Simulation summary

1. HgCu7 (space group Fm-3m): GFN1-xTB (tight binding) atomic volume 14 Å³ per atom
2. WFe3Ni4 (space group I4/mmm): PBEsol atomic volume 11 Å³ per atom
3. CrS2 (space group P-3m1): LDA atomic volume 15 Å³ per atom
4. Hg3Zn5S6Te2 (space group P3m1), +0.5% uniaxial deformation along [0001]: Stillinger-Weber (force field) atomic volume 24 Å³ per atom
5. RbVN2 (space group Fd-3m): LDA atomic volume 17 Å³ per atom
6. Pt4Ag3Sn (space group I4/mmm): HSE06 atomic volume 16 Å³ per atom
7. WMoPt2 (space group Cmmm): PBEsol atomic volume 15 Å³ per atom
8. chalcopyrite CuInS2 (space group I-42d), +2% uniaxial strain along [100]: PET-MAD-S 1.6 (machine-learned potential) atomic volume 21 Å³ per atom [measured: unstrained CuInS2 (I-42d): volume = 21.22 Å³/atom (diffraction)]
9. AlB2-type NbB2 (space group P6/mmm): HSE06 atomic volume 9 Å³ per atom
10. SrCu2O2 (space group I41/amd), biaxial ε∥ = -1%, (100) plane: HSE06 atomic volume 15 Å³ per atom
11. FeTeCl7 (space group P1), P = 4 GPa: r2SCAN+D3(BJ) atomic volume 24 Å³ per atom [measured: FeTeCl7 (P1) at ambient pressure: volume = 29.35 Å³/atom (diffraction)]
12. FeNi4Cd3 (space group P4/mmm): r2SCAN atomic volume 14 Å³ per atom
13. K2SI3Br3 (space group Fmm2), biaxial ε∥ = +2.4%, (001) plane: PET-OMat-S (machine-learned potential) atomic volume 37 Å³ per atom
14. In4Bi3Sb (space group I4mm): HISS (remark: doubtful: it relaxed to a cell whose proportions differ from the given one's by over 8%) atomic volume 31 Å³ per atom
15. Sr2Y4Au4ZnAgIn6 (space group Imm2): SevenNet-l3i5 (machine-learned potential) atomic volume 24 Å³ per atom
16. Pd4Pt4Si3Ge (space group I4mm): HSE06 atomic volume 15 Å³ per atom